Computed values

NiAs-type beryllium telluride, (11-20) surface plane / r2SCAN+rVV10 / E_surf 0.24 J/m^2
Fe4AlB6 (space group #65) / DFT (r2SCAN) / crystallographic density Dx 5.66 g/cm³ / signed distance to the hull of all other phases (positive above) 119 meV/atom / cohesive energy 5.52 eV atom⁻¹ / DOS(EF) 0.31 per eV per atom
Na3In2P3 (space group Cmc21) / hybrid DFT (HSE06) / theoretical minimum vertical gap between the valence and conduction bands 1.39 eV / theoretical fundamental gap including spin–orbit effects 1.39 eV; vs experiment: band gap = 1.27 eV (powder, UV-Vis reflectance)
HgCd2Te2Se (space group #36) / r2SCAN+rVV10 / magnetic moment 0.00 μB/atom
NbTeI3 (space group P2/c), interstitial H / r2SCAN+rVV10, against HSE06's band edges / defect donor level below the conduction band edge 0.82 eV / acceptor ionisation energy (EA − EV) 0.71 eV / depth ΔE of the deepest defect level from the closer of Ec and Ev 0.51 eV
TaRuSi (space group #62), (111) surface plane / DFT (r2SCAN) / work function φ 4.54 eV
Sr2MnGe3(PO4)6 (space group #1) / r2SCANh (remark: the magnetic order is undecided) / largest site-resolved magnetic moment 4.23 μ_B / Js 0.14 T / E(lowest non-FM order) − E(FM) 0.0 meV per magnetic atom
quartz-type boron phosphate, (10-10) surface plane / DFT (r2SCAN) / E_surf 1.07 J/m^2
Nb2GeB3 (space group Cmcm) / DFT (r2SCAN) / magnetic moment 0.00 μB/atom
SrCaInTaO6 (space group Pc) / QSGW with the vertex / fundamental gap from vertex-corrected quasiparticle self-consistent GW 7.19 eV / minimum vertical gap Eg,dir at the vertex-corrected QSGW level 7.35 eV
SrCa(SO4)2 (space group Amm2) / a hybrid's calculation of manganese's light (HSE06 ΔSCF on r2SCAN+U's structure, scaled to measurement) / Mn²⁺ emission energy 2.45 eV
HfNi4Si2 (space group #136), (210) surface plane, NSP calculation / DFT (r2SCAN) / E_surf 2.38 J/m^2
Sn4Sb2Te (space group #166) / r2SCAN+rVV10 / modulus of rigidity 30 GPa / tensile modulus 74 GPa
Y7AlSi8O28 (space group C2) / PBE0 / theoretical bandgap energy 7.26 eV
TlCrGeSeS3 (space group #2) / hybrid DFT (HSE06) / theoretical bandgap energy 1.70 eV
MoO2Cl2 (molybdenum dichloride dioxide) (space group #42) / r2SCAN+rVV10 / modulus of rigidity 15 GPa / tensile modulus 38 GPa
Lu5GaTe4 (space group C2/m) / r2SCAN+rVV10 / mean atomic volume 26.6 A^3/atom
Zr3Co4Si4 (space group #139) / DFT (LDA) / magnetic moment 0.00 μB/atom
Hf2In2C (space group #166), (0001) surface plane / DFT (r2SCAN) / work function φ 4.16 eV
Mg23RuMo8O48 (space group #146), start: r²SCAN / GW (G₀W₀@r2SCAN) / theoretical bandgap energy 1.75 eV
Li12Ni9Al26Si (space group #164) / BEEF-vdW / mean atomic volume 13.4 A^3/atom
kesterite CZTSe / DFT (r2SCAN) / crystallographic density Dx 5.63 g/cm³ / signed distance to the hull of all other phases (positive above) 6 meV/atom / cohesive energy 3.30 eV atom⁻¹; vs experiment: density = 5.67 g/cm³
BaTiN2 (space group #61) / r2SCAN+rVV10 / modulus of rigidity 44 GPa / tensile modulus 114 GPa
Ni2VPb (space group #139) / DFT (r2SCAN) / modulus of rigidity 23 GPa / tensile modulus 64 GPa